hexagonal As2Cs4KNa (P-6m2) by DFT-HSE06 => volume 42.9 Å3/atom
orthorhombic Br2ITi (Ama2) by optPBE-vdW => volume 32.1 Å3/atom
orthorhombic Ag2HfZr (Cmm2) by DFT-PBEsol => volume 19.1 Å3/atom
tetragonal AsCaGeRu2 (I4mm) by DFT-PBEsol => volume 17.7 Å3/atom
monoclinic S4TiZr (P2/m) by rev-vdW-DF2 => volume 20.6 Å3/atom
monoclinic F2ORe (C2/m) by r2SCAN+rVV10 => volume 13.6 Å3/atom
tetragonal FeSn2 (I4/mcm) by DFT-r2SCAN (remark: not the ground state) => volume 19.4 Å3/atom; vs observed: volume 18.92 Å³/atom (295 K, diffraction)
orthorhombic AlZnZr2 (Amm2) by DFT-PBEsol => volume 18.8 Å3/atom
Y3Cu3PdGa4 (Imm2) by DFT-r2SCAN => volume 18.1 Å3/atom
orthorhombic IrRuScZr (Imm2) by DFT-PBEsol => volume 16.6 Å3/atom
tetragonal Mo3Ta (P4/nmm) by PET-OMAD-S (machine-learned potential) => volume 15.8 Å3/atom
rhombohedral Ni5Pt3 (R3m) by MEAM (force field) => volume 12.8 Å3/atom
KTi3O6 (P21/m) by DFT-PBEsol => volume 11.8 Å3/atom
tetragonal Lu3NiRu2 (P4/mmm) by HISS => volume 18.2 Å3/atom
monoclinic BiS4SbSeSn2 (Cm) by DFT-PBEsol => volume 25.8 Å3/atom
monoclinic CoIrPdY4 (P2/m) by DFT-r2SCAN => volume 22.3 Å3/atom